Computed values

We ran r2SCAN meta-GGA on TiGe (P63/mmc) and found that its enthalpy of formation is -0.2 eV/atom.
When Al3P2As (I-4m2) is calculated with PET-MAD-S 1.6 (machine-learned potential), the enthalpy of formation is -0.7 eV/atom.
We ran RPBE on TiMoN (I-4m2) and found that its enthalpy of formation is -0.7 eV/atom.
We ran r2SCAN+SOC on NbMoRhAl (P4mm) (remark: doubtful: it includes the strain energy of another functional's geometry) and found that its enthalpy of formation is -0.4 eV/atom.
We ran r2SCAN+D3(BJ) on beta-cristobalite SiO2 (I-42d) (remark: doubtful: it includes the strain energy of another functional's geometry) and found that its enthalpy of formation is -2.9 eV/atom. Measurements on SiO2 (alpha, P3121) find a formation enthalpy of -910.94 kJ/mol (298 K).
We ran DFT-LDA on Hf3ZrNi4Sn4 (P-43m) and found that its enthalpy of formation is -0.7 eV/atom.
When CaMg2SbAs (P3m1) (3 + 3 superlattice) is calculated with PET-OMAD-S (machine-learned potential), the enthalpy of formation is -0.8 eV/atom.
When A15 Nb3Sn (Pm-3n) is calculated with rev-vdW-DF2, the enthalpy of formation is -0.1 eV/atom. In the lab, NbSn0.3333 (alloy, Pm-3n) shows a formation enthalpy of -21.59 kJ/mol, or -0.1678 eV/atom (298 K, Knudsen effusion mass spectrometry at high temperature).
When Pd2AgSn (P-6m2) is calculated with DFT (PBE), the enthalpy of formation is -0.1 eV/atom.
When NbRu3Al2 (P-3m1) is calculated with r2SCAN meta-GGA, the enthalpy of formation is -0.7 eV/atom.
We ran DFT (PBEsol) on ZrNi2Si2 (I4/mmm) and found that its enthalpy of formation is -0.9 eV/atom.
We ran PET-OMAD-S (machine-learned potential) on WSiC2 (P-4m2) and found that its enthalpy of formation is 0.3 eV/atom.
When TaNbC2 (P4/mmm) is calculated with DFT (PBEsol), the enthalpy of formation is -0.7 eV/atom.
When NaInSe2 (R-3m) is calculated with DFT (PBEsol), the enthalpy of formation is -0.8 eV/atom.
When CsAu3Se2 (P-3m1) is calculated with DFT (PBEsol), the enthalpy of formation is -0.4 eV/atom.
We ran rev-vdW-DF2 on RbLi3I4 (Pm-3m) and found that its enthalpy of formation is -1.4 eV/atom.
We ran DFT (PBEsol) on CsCl-type IrGa and found that its enthalpy of formation is -0.4 eV/atom. When it is measured, the formation enthalpy is -86.6 kJ/mol (298 K, direct synthesis calorimetry).
When Hf4Ni4Sn3Ge (P-43m) is calculated with DFT (PBEsol), the enthalpy of formation is -0.7 eV/atom.
When LaAuSn (P6_3mc) is calculated with vdW-DF-C09, the enthalpy of formation is -0.9 eV/atom.
We ran r2SCAN meta-GGA on RuCuTi2 (P4/mmm) and found that its enthalpy of formation is -0.4 eV/atom.
When BAlSb2 (R3m) is calculated with PET-OMAD-S (machine-learned potential), the enthalpy of formation is 0.3 eV/atom.
We ran AM05 on TiNbCAs (P4/mmm) and found that its enthalpy of formation is -0.2 eV/atom.
When NbTaN2 (P-3m1) is calculated with MACE-MPA-0 (machine-learned potential), the enthalpy of formation is -1.0 eV/atom.
We ran DFT (PBE) on rocksalt InN and found that its enthalpy of formation is 0.3 eV/atom. In the lab, InN (P63mc) shows a formation enthalpy of -4.8 kcal/mol (298 K).